With DFT-PBEsol, we obtain for Ta$_{3}$Mo$_{3}$Sb$_{2}$ (space group #155) a resistivity at 300 K of 28.1 μΩ cm.
With DFT-PBEsol, we obtain for TiNb$_{2}$Mo$_{3}$ (space group #65) a resistivity at 300 K of 11.8 μΩ cm.
With DFT-r2SCAN, we obtain for RuRh$_{2}$Zn (space group #119) a resistivity at 300 K of 16.7 μΩ cm.
Calculations on TiNbPtAl$_{5}$ (space group #25) with DFT-PBEsol yield a resistivity at 300 K of 27.1 μΩ cm.
Calculations on ruthenium monosilicide (space group #129) with DFT-PBEsol yield a resistivity at 300 K of 32.4 μΩ cm.
With DFT-r2SCAN, we obtain for Hf4AsGaN2 (space group P-6m2) a resistivity at 300 K of 47.0 μΩ cm.
With DFT-r2SCAN, we obtain for InAuNiSn (space group #156) a resistivity at 300 K of 8.9 μΩ cm.
With DFT-r2SCAN, we obtain for SrMgCu2Si2 (space group P-3m1) (on the lattice of SrMgPt2Si2) a resistivity at 300 K of 21.5 μΩ cm.
With DFT-r2SCAN, we obtain for Ti2NbSi2 (space group P4/mbm) a resistivity at 300 K of 19.0 μΩ cm.
With DFT-r2SCAN, we obtain for La2GaSn (space group Amm2) a resistivity at 300 K of 96.4 μΩ cm.
With DFT-PBEsol, we obtain for Ir$_{2}$ZnGa (space group #123) (lattice fixed to that of Ir$_{2}$ZnAl) a resistivity at 300 K of 3.0 μΩ cm.
With DFT-r2SCAN, we obtain for Hf$_{2}$Ge (space group #140) (uniaxially strained by +1.5% along [100]) a resistivity at 300 K of 23.9 μΩ cm. Experimentally, unstrained Hf2Ge (I4/mcm) has a resistivity of 40 μΩ cm (polycrystal, 293 K, four-probe).
With DFT-PBEsol, we obtain for ZrTiCu$_{4}$In$_{2}$ (space group #123) a resistivity at 300 K of 19.2 μΩ cm.
Calculations on HfAuZn$_{2}$ (space group #216) with DFT-r2SCAN yield a resistivity at 300 K of 30.3 μΩ cm.
With DFT-r2SCAN, we obtain for CoAuIn3 (space group P3m1) (at 9 GPa) a resistivity at 300 K of 8.2 μΩ cm.
With DFT-PBEsol, we obtain for Ir$_{5}$Cu (space group #123) a resistivity at 300 K of 8.0 μΩ cm.